Computed values

| Formula | Symmetry | Theory | Remark | Result | measured |
|---|---|---|---|---|---|
| CdClO<sub>2</sub>Tl | No. 166 | r2SCAN+rVV10 | - | E<sub>f</sub> -1.0 eV/atom | - |
| AlNa<sub>5</sub>O<sub>8</sub>Si<sub>2</sub> | No. 5 | HSE06 | - | calculated minimum direct band gap 5.30 eV | - |
| BaI<sub>2</sub> (barium iodide) | No. 62 | PBE | - | E<sub>f</sub> -1.8 eV/atom | BaI2 (C23, Pnma): formation enthalpy = -605.4 kJ/mol (298 K) |
| Be<sub>2</sub>CrNaO<sub>4</sub> | No. 166 | r2SCAN+U | - | E<sub>f</sub> -2.6 eV/atom | - |
| CaMoO<sub>3</sub> | No. 167 | r2SCAN | - | net magnetization 0.0 μB per atom | - |
| Fe<sub>2</sub>LiNiO<sub>4</sub> | No. 2 | r2SCAN+U | - | average volume per atom 9 Å3/atom | - |
| La<sub>2</sub>Te<sub>4</sub>V | No. 55 | PBE | - | net magnetization 0.0 μB per atom | - |
| elpasolite dipotassium sodium hexafluoroaluminate | - | r2SCAN0 | - | calculated energy band gap 11.0 eV | - |
| Sc2TiBeC4 | Immm | r2SCAN | - | B<sub>0</sub> 189 GPa | - |
| BeNi<sub>2</sub>Zn | No. 225 | r2SCAN | - | shear modulus G 54 GPa; tensile modulus 148 GPa | - |
| CaCuFe<sub>2</sub>O<sub>5</sub> | No. 11 | r2SCAN | - | average volume per atom 10 Å3/atom | - |
| Ac<sub>4</sub>STe<sub>5</sub> | No. 11 | r2SCAN+rVV10 | - | E<sub>f</sub> -2.0 eV/atom | - |
| MnO<sub>4</sub>Ta | No. 2 | derived from a Pourbaix diagram (r2SCAN+rVV10, with tabulated energies of ions and oxides) | - | maximum aqueous decomposition free energy per manganese atom between 1.23 and 1.8 V at pH 0 1.43 eV | - |
| Li<sub>2</sub>MnO<sub>2</sub> | No. 43 | r2SCAN | - | average volume per atom 10 Å3/atom | Li2MnO2 (P-3m1): volume = 9.38 Å³/atom (diffraction) |
| GdIr<sub>4</sub>Sc | No. 216 | PBEsol, fully quasi-harmonic | - | mean linear thermal expansion coefficient at 300 K (full QHA, PBEsol) 8.1 ppm/°C | - |
| CaNi2Ge2 | I4/mmm | r2SCAN | - | shear modulus G 45 GPa; tensile modulus 117 GPa | - |
| CuI | P-3m1 | r2SCAN+rVV10 | - | calculated energy band gap 2.1 eV | CuI (γ, zincblende, F-43m): band gap = 3.12 eV (0 K, direct) |
| LiMgRhSi | No. 216 | r2SCAN | - | calculated energy band gap 0.0 eV | - |
| ClCuN | No. 12 | r2SCAN+D3 | - | average volume per atom 18 Å3/atom | - |
| HfI<sub>6</sub>Tl<sub>2</sub> | No. 147 | HSE06 | - | calculated energy band gap 2.7 eV | - |
| BrOsTh | No. 164 | r2SCAN+rVV10 | the magnetic order is undecided | maximum local magnetic moment 0.15 Bohr magnetons; saturation magnetic polarisation J<sub>s</sub> 0.02 T; magnitude of the spin polarisation of the Fermi-level density of states 32 %; lowest energy among non-FM spin configurations, referenced to FM 3 meV per magnetic atom | - |
| K<sub>2</sub>Mn<sub>2</sub>S<sub>4</sub>V | No. 72 | r2SCAN+rVV10 | - | calculated minimum direct band gap 0.56 eV | - |
| Mg5CdAs2P2 | P3m1 | r2SCAN+rVV10 | - | D<sub>calc</sub> 3.63 g/cc; crystal binding energy relative to isolated atoms 3.02 eV/atom | - |
| GeMn<sub>2</sub>Te<sub>3</sub> | No. 194 | r2SCAN+rVV10 | - | maximum local magnetic moment 4.37 Bohr magnetons; saturation magnetic polarisation J<sub>s</sub> 0.00 T; lowest energy among non-FM spin configurations, referenced to FM -84 meV per magnetic atom | - |
| TlBiSe<sub>2</sub> (thallium bismuth selenide) | No. 166 | PBE | - | net magnetization 0.0 μB per atom | - |
| zinc-blende cadmium selenide | - | r2SCAN+rVV10 | - | E<sub>f</sub> -0.7 eV/atom | CdSe (P63mc): formation enthalpy = -140 kJ/mol (298 K, thermochemical tables) |
| Yb<sub>2</sub>CH<sub>2</sub> | No. 164 | r2SCAN | - | E<sub>f</sub> -0.4 eV/atom | - |
| Tl2FeVS4 | P4222 | HSE06 | - | calculated energy band gap 1.6 eV | - |
| Cu<sub>3</sub>FeS<sub>4</sub> | No. 11 | PBE | - | net magnetization 0.0 μB per atom | - |
| Cs6Tl2Pb7 | P1 | r2SCAN | - | D<sub>calc</sub> 5.66 g/cc; energy relative to competing phases 12 meV per atom; crystal binding energy relative to isolated atoms 2.19 eV/atom | - |
| S<sub>2</sub>N<sub>2</sub> (disulfur dinitride) | No. 14 | the RPA on formation and cohesion (on r2SCAN's orbitals) | - | ΔE<sub>f</sub>^RPA 0.79 eV/atom; RPA cohesive energy 2.96 eV/atom | formation enthalpy = 0.596 eV/atom (monoclinic, 298 K) |
| Rh2NbIn | Fm-3m | r2SCAN | - | E<sub>f</sub> -0.4 eV/atom | - |